Calculations on HgAlGaSe2 (C2/m) with DFT-PBEsol yield a volume of 26.5 Å³/atom. With MS-B86bl, we obtain for W6RhNi (Pm-3) a volume of 15.0 Å³/atom. With optB88-vdW, we obtain for orthorhombic InCuHfSe<sub>3</sub> (Cmcm) a volume of 23.6 Å³/atom. With DFT-HSE06, we obtain for tetragonal SrCu<sub>2</sub>Se<sub>2</sub> (I4/mmm) a volume of 20.4 Å³/atom. Calculations on triclinic MgAgGaSe<sub>2</sub>S (P1) with DFT-PBEsol yield a volume of 23.8 Å³/atom. In experiments on YS (Fm-3m), the volume is 20.65 Å³/atom (diffraction). Calculations on rocksalt yttrium monosulfide with PET-OMAD-S (machine-learned potential) yield a volume of 20.3 Å³/atom. Calculations on orthorhombic Nb<sub>2</sub>CoNi<sub>5</sub> (C222) with DFT-PBEsol yield a volume of 11.9 Å³/atom. Calculations on rhombohedral Mg<sub>4</sub>ZnS<sub>3</sub>Se<sub>2</sub> (R3m) (under biaxial strain of +0.5% in the (0001) plane) with optPBE-vdW yield a volume of 24.1 Å³/atom. With DFT-PBEsol, we obtain for FeCoNi2 (P4/mmm) a volume of 10.6 Å³/atom. As measured, Ac2O3 (P-3m1) at ambient pressure has a volume of 18.16 Å³/atom (diffraction). Calculations on Ac2O3 (P-3m1) (at 4 GPa) with DFT-r2SCAN yield a volume of 17.7 Å³/atom. In the lab, Zr2N2S (P-3m1) shows a volume of 14.43 Å³/atom (diffraction). With AM05, we obtain for Zr2N2S (I4/mmm) a volume of 20.3 Å³/atom. Calculations on ScPd4CuGa2 (P4/mmm) with DFT-HSE06 yield a volume of 14.9 Å³/atom.